Compound & Space group & System & experiment & Functional & Remark & Result \\
\hline
W & Im-3m & - & - & BLYP & - & DOS near EF (about ±0.4 eV) 0.487 states/eV per atom \\
(11-20) Ga2AlP3 surface & P3m1 & 7.7 Å film & - & HSE06@PBE & - & calculated lowest direct bandgap 2.283 eV \\
(010) GeSiO4 surface & P21212 & 7.0 Å film & - & PBE & - & ionization energy 7.21 eV \\
Ba2SnO4 & - & (001) film, about 13 Å thick, with Pb for the outermost Ba & - & LDA & - & ionization energy 5.43 eV \\
CdPbO2 & P4mm & - & - & rev-vdW-DF2 & - & cell parameter a 4.263 Å; lattice parameter c 3.926 Å; ρ 8.183 g cm⁻³; mean nearest-neighbor separation 2.266 Å; mean interlayer d-spacing 3.926 Å \\
rutile-type SiO2 & - & - & optical gap = 8.75 eV (single crystal, 290 K, optical absorption threshold) & PBE+D3 & - & calculated energy band gap 4.92 eV \\
(100) Ta2NbC3 surface & C2/m & 6.7 Å film & - & PBEsol & - & mean nearest-neighbor separation 2.149 Å; film thickness (nucleus to nucleus) 4.597 Å; closest atom–atom distance 2.068 Å \\
CaC2-II & C2/c & (010) surface, 8.2 Å film & - & LDA & - & E_vac − E_CBM 3.57 eV \\
HfCl4 & P2/c & - & formation enthalpy = -237 kcal/mol (298 K) & PBEsol & doubtful: it includes the strain energy of another functional's geometry & formation energy -1.95 eV atom⁻¹ \\
MgZnO2 & Pm & Vac_Zn[0] center (site 2 of 3), 24-atom cell & Mg0.5Zn0.5O (alloy): band gap = 4.5 eV (film, metastable solid solution) & HSE06 & - & calculated largest eigenvalue gap in the neighborhood of the Fermi level 2.069 eV; calculated occupied-unoccupied gap 0.652 eV; cell spin magnetic moment 2 Bohr magnetons; largest local spin magnetic moment μ_spin 0.527 Bohr magnetons \\
Ga13Ge2 & R-3m & Cl substituting for Ga (next to 2 Ge), 1 in 26 & - & PBE & - & energy of substitution -1.04 eV \\
CdBiO2Br & P21/m & (010) surface, 8.4 Å film & - & PBEsol & - & surface energy γ 0.45 J/m² \\
TiNbCN & P3m1 & (11-20) surface, 5.9 Å film & - & vdW-DF-cx & - & workfunction 3.40 eV \\
ZnHgS2 & P-4m2 & - & - & PBEsol & - & atomic volume 22.1 Å^3/atom \\
(11-20) HfTaSi2 surface & R-3m & 7.3 Å film & - & PBE & - & DOS near EF (about ±0.2 eV) 0.518 states/eV per atom \\
Fe3CoPdNi & Amm2 & - & - & PET-OMat-S (machine-learned potential) & - & minimum optical phonon frequency ω_min at the Γ point (imaginary modes negative) 154.5 1/cm \\
(010) Pt2GeSi surface & Pmc21 & 12.0 Å film & - & r2SCAN & - & workfunction 4.67 eV \\
1T-HfSe2 & P-3m1 & sheet, 2 layers & - & WC & - & E_vac − E_CBM 5.15 eV \\
GaAl5N6 & P31m & Vac_N[0] center (site 3 of 3), 36-atom cell & - & PBE & - & cell spin magnetic moment 0.999 Bohr magnetons; largest local spin magnetic moment μ_spin 0.179 Bohr magnetons \\
Li2CuO2 & Immm & - & a = 3.662, b = 2.864, c = 9.395 Å (orthorhombic Immm, laboratory powder X-ray diffraction, on the paper's own axes), density = 3.68 g/cm³ (single crystal, X-ray diffraction) & PBEsol & - & cell parameter a 2.883 Å; unit-cell parameter b 3.691 Å; lattice parameter c 9.148 Å; ρ 3.733 g cm⁻³; mean nearest-neighbor separation 1.933 Å; closest atom–atom distance 1.930 Å \\
LiGaS2 & Pmn21 & - & - & MACE-MPA-0+D3(BJ) (machine-learned potential) & - & VRH shear modulus G 20.83 GPa; polycrystalline Young's modulus (Hill) 55.14 GPa \\
CoMn & R-3m & - & - & PBEsol & doubtful & formation energy 0.04 eV atom⁻¹ \\
Mg2SnSiN4 & Pm & - & - & PET-OMAD-S+D3(BJ) (machine-learned potential) & - & atomic volume 12.1 Å^3/atom \\
(010) B2NAs surface & C2/m & 3.9 Å film & - & r2SCAN & doubtful: it includes the strain energy of another functional's geometry & surface energy γ 1.24 J/m² \\